DFT results

Compound & Space group & System & Theory & Remark & Result & lab value \\
\hline
Hf3WO8 & Amm2 & - & PBEsol & doubtful & density of states within about 0.4 eV of the Fermi level 0.366 states/eV per atom & - \\
In3Ga2SbN6 & P3m1, #156 & same cell size and shape as In3Ga2AlN6 & PBE & - & density of states within about 0.4 eV of the Fermi level 0.170 states/eV per atom & - \\
Ga6N3P2As & P3m1 & - & LDA & - & density of states within about 0.4 eV of the Fermi level 0.076 states/eV per atom & - \\
Ta3NbC4 & P2/m & - & PBE & - & density of states within about 0.4 eV of the Fermi level 0.332 states/eV per atom; energy relative to the C2/m order with 42% unlike pairs 0.138 meV/atom & - \\
α-AgF2 & - & - & r2SCAN+rVV10 & - & density of states within about 0.4 eV of the Fermi level 0.503 states/eV per atom & - \\
Hf5Nb3N8 & P2/m, #10 & - & revPBE & - & density of states within about 0.4 eV of the Fermi level 0.315 states/eV per atom & - \\
InLiO & P4/mmm, #123 & - & PBE & - & density of states within about 0.4 eV of the Fermi level 0.173 states/eV per atom & - \\
CCTO (CaCu3Ti4O12) & - & (111)-plane biaxial strain: +0.75% & PBEsol & - & density of states within about 0.4 eV of the Fermi level 0.167 states/eV per atom; spin polarisation near the Fermi level 2.13 %; largest spin moment on one atom 0.536 μB; energy relative to the unstrained cell 1.152 meV/atom; mean in-plane stress, positive in tension 2.741 GPa & unstrained CaCu3Ti4O12 (Im-3): ordered moment 0.796 μB (for Cu, 2 K, four-circle neutron diffraction) \\